- 3R-WS2 (R3m): HSE06@PBE calculated minimum direct band gap 2.404 eV [experimental value: smallest direct gap = 2.06 eV (3R, 77 K, A exciton transition energy, exciton binding not added)]
- epsilon-FeSi (P213), -1.5% uniaxial strain along [111]: GW (G0W0 from PBE) (remark: doubtful: the step to a band edge, which was taken from another method's bands, may not hold here) calculated minimum direct band gap 0.158 eV [experimental value: unstrained FeSi (cubic FeSi (B20), P213): smallest direct gap = 0.07 eV (single crystal, 7 K, spectroscopic ellipsometry)]
- CdI2-type hafnium diselenide, +1.6% uniaxial deformation along [11-20]: HSE06@PBE calculated minimum direct band gap 2.194 eV [experimental value: unstrained HfSe2 (1T, P-3m1): smallest direct gap = 2.02 eV (reflectivity)]
- tetragonal BiOCl (P4/nmm), +3% uniaxial strain along [110]: PBE+D3(BJ) calculated minimum direct band gap 2.671 eV [experimental value: unstrained BiOCl (P4/nmm): smallest direct gap = 3.5 eV (298 K, optical absorption)]
- trigonal HfZr$_2$S$_5$Se (P3m1): DFT-PBE calculated minimum direct band gap 0.967 eV
- triclinic K$_2$Li$_8$TaNbO$_{10}$ (P1), +1.6% biaxial strain parallel to (010), zero out-of-plane strain: DFT-HSE06 calculated minimum direct band gap 5.693 eV
- marcasite-type RuAs2 (Pnnm): HSE03 calculated minimum direct band gap 1.279 eV
- Al4PAs3 (Pmm2), -0.8% biaxial strain in the (001) plane: r2SCANh calculated minimum direct band gap 2.261 eV
- BaSr2Ti3O9 (P-3m1), +0.5% biaxial strain in the (0001) plane: DFT-PBEsol calculated minimum direct band gap 2.018 eV
- triclinic Hf$_2$Sn$_2$SeS$_7$ (P1): DFT-PBE calculated minimum direct band gap 0.324 eV
- monoclinic ScAlGaN$_3$ (Cm): PBE0 calculated minimum direct band gap 4.882 eV
- trigonal MgZn$_2$O$_3$ (P-3m1), +4.5% biaxial strain parallel to (0001), zero out-of-plane strain: HSE06@PBE calculated minimum direct band gap 3.208 eV [experimental value: MgZn2O3 (alloy, P63mc): band gap = 3.99 eV (film, optical transmission)]
- monoclinic K$_2$Sn$_2$Se$_5$ (C2/c): HSE06@PBE calculated minimum direct band gap 1.709 eV
- BiSbSeTe$_2$, two-dimensional (2D) nanosheet, biaxially strained in plane by +1%: DFT-HSE06 calculated minimum direct band gap 1.403 eV
- trigonal KTlCl$_2$ (P-3m1): DFT (LDA) calculated minimum direct band gap 3.353 eV
- rhombohedral InGa$_3$O$_6$ (R3), -2.4% biaxial strain parallel to (0001), zero out-of-plane strain: DFT-r2SCAN calculated minimum direct band gap 3.374 eV [experimental value: In0.5Ga1.5O3 (alloy, monoclinic beta-Ga2O3 type (dominant), C2/m): band gap = 4.55 eV (film)]